DFT results

compound; symmetry; system; theory; remark; highest phonon wavenumber at q = 0 (without LO–TO splitting) [cm-1]; experiment
cubic MgZnIn4O8; F-43m; -; PW91; without LO-TO splitting; 568; -
3R-MoS2; R3m; at 4 GPa; optB88-vdW; without LO-TO splitting; 456; MoS2 (P63/mmc) at ambient pressure: highest zone-centre phonon 470 cm⁻¹ (300 K, infrared reflectivity)
InBAsP; Pmm2; -; LDA; without LO-TO splitting; 612; -
tetragonal MgFeO2; P4/mmm; -; MACE-MPA-0 (machine-learned potential); without LO-TO splitting; 621; -
tetragonal Sn2CGe; P-4m2; -; LDA; without LO-TO splitting; 491; -
CuAu-type LiBi; -; 1 GPa; CHGNet 0.3.0 (machine-learned potential); without LO-TO splitting; 138; -
ZrPtS2Se2; -; two-dimensional structure, in-plane εxx = εyy = -0.75%; GGA-PBEsol; without LO-TO splitting; 381; -
orthorhombic PbCdTe2; Pmn2_1; -; GGA-PBEsol; without LO-TO splitting; 120; -
wurtzite HgSe; P63mc; on the lattice of CdSe; r²SCAN; without LO-TO splitting; 183; unstrained HgSe (F-43m): highest zone-centre phonon 133 cm⁻¹ (90 K, Raman scattering)
NiAgIn; P3m1; -; SevenNet-0 (machine-learned potential); without LO-TO splitting; 167; -
B2 CaTl; -; +2.25% [001]/[110] shear strain; GGA-PBE; without LO-TO splitting; 130; -
tetragonal MgCuO2; P4/mmm; -; vdW-DF-cx; without LO-TO splitting; 706; -
Al3P2As; P3m1; +2.25% biaxial strain in the (10-10) plane, other dimensions held; GFN1-xTB (tight binding); without LO-TO splitting; 381; -
MgZn2O3; Imm2; -; GGA-PBEsol; without LO-TO splitting; 540; -
antiperovskite Fe3GaC; -; -; MACE-MPA-0 (machine-learned potential); without LO-TO splitting; 590; -
tetragonal Al4P3As; I-42m; -; GFN1-xTB (tight binding); without LO-TO splitting; 392; -